| Formula | Symmetry | Case | Method | Remark | Volume [Å³/atom] | experiment |
|---|---|---|---|---|---|---|
| indium gallium antimonide InGaSb<sub>2</sub> | P3m1 | -1% [1-100] uniaxial strain | PET-MAD-S 1.6+D3(BJ) (machine-learned potential) | - | 31.3 | - |
| B1 argentous fluoride | - | +2.4% [001] uniaxial strain | optB88-vdW | - | 15.6 | unstrained AgF (Fm-3m): volume 14.89 Å³/atom (diffraction) |
| titanium vanadium molybdenum nitride TiVMoN<sub>3</sub> | P3m1 | at 4.5 gigapascals | SevenNet-l3i5 (machine-learned potential) | doubtful: it relaxed to a cell whose proportions differ from the given one's by over 8% | 9.4 | - |
| hafnium tin sulfide HfSnS<sub>4</sub> | Cmmm | (001) plane strained biaxially by -2.4% | MACE-MPA-0 (machine-learned potential) | - | 22.4 | - |
| zinc telluride | P6<sub>4</sub>22 | - | GGA-PBEsol | - | 25.0 | ZnTe (F-43m): volume 28.22 Å³/atom (diffraction) |
| Ti2NbVO8 | Cmm2 | at 3 GPa | GGA-PBEsol | - | 10.4 | - |
| vanadium tantalum niobium nitride VTaNb<sub>2</sub>N<sub>4</sub> | P-6m2 | 18% unlike-species pairs, P-6m2 ordering | PET-OMat-S (machine-learned potential) | - | 10.5 | - |
| lead ruthenium oxide PbRu<sub>3</sub>O<sub>8</sub> | Cmmm | (001) plane strained biaxially by -0.5% | GGA-PBEsol | - | 11.5 | - |
| tin germanide SnGe | F-43m | (001) plane strained biaxially by -3% | RPBE | - | 30.0 | - |
| magnesium cadmium calcium selenide MgCdCa<sub>8</sub>Se<sub>10</sub> | P3m1 | - | r²SCAN | - | 30.9 | - |
| Co3Mn2S2 | R-3m | - | PET-OMat-S (machine-learned potential) | - | 13.8 | - |
| intermetallic RuMo<sub>4</sub> | I4/mmm | at 3 gigapascals | GGA-PBE | - | 15.5 | - |
| wurtzite cadmium(II) selenide | P6<sub>3</sub>mc | - | Stillinger-Weber (force field) | - | 27.7 | volume 28.05 Å³/atom (diffraction) |
| GeSi<sub>3</sub>O<sub>8</sub> | C2 | - | GGA-PBEsol | - | 14.8 | - |
| rock-salt GeS | Fm-3m | - | GGA-PBEsol | - | 19.0 | GeS (Pnma): volume 20.48 Å³/atom (diffraction) |
| Bi3SbSTe5 | P1 | - | PBE+D3(BJ) | doubtful: it relaxed to a cell whose proportions differ from the given one's by over 8% | 31.8 | - |
| scandium vanadium thallium carbide Sc<sub>3</sub>V<sub>3</sub>Tl<sub>2</sub>C<sub>2</sub> | P-4m2 | (110) plane strained biaxially by -0.5% | GGA-PBE | - | 16.1 | - |
| intermetallic BaAu<sub>5</sub> | P6/mmm | +1.5% [1-100] uniaxial strain | PET-OMAD-S (machine-learned potential) | - | 21.5 | unstrained BaAu5 (P6/mmm): volume 21.23 Å³/atom (diffraction) |
| gamma-zirconium monohydride | - | at 6 gigapascals | PET-OMat-S (machine-learned potential) | - | 12.5 | ZrH (P42/mmc) at ambient pressure: volume 13.01 Å³/atom (diffraction) |
| YLuSi<sub>2</sub>O<sub>7</sub> | C2/m | (100) plane strained biaxially by -1.5% | PET-OMat-S (machine-learned potential) | - | 12.8 | - |
| intermetallic W<sub>2</sub>CoAl<sub>5</sub> | P4/mmm | +0.5% [100] uniaxial strain | GGA-PBEsol | - | 14.3 | - |
| lanthanum gallium indium oxide La<sub>2</sub>GaInO<sub>6</sub> | P4/mmm | - | GGA-PBE | - | 13.5 | - |
| HfSnS<sub>2</sub>Se<sub>2</sub> | P3m1 | - | rev-vdW-DF2 | - | 24.1 | - |
| intermetallic AgNi<sub>2</sub>Al | F-43m | at 6 gigapascals | LAK | - | 13.0 | - |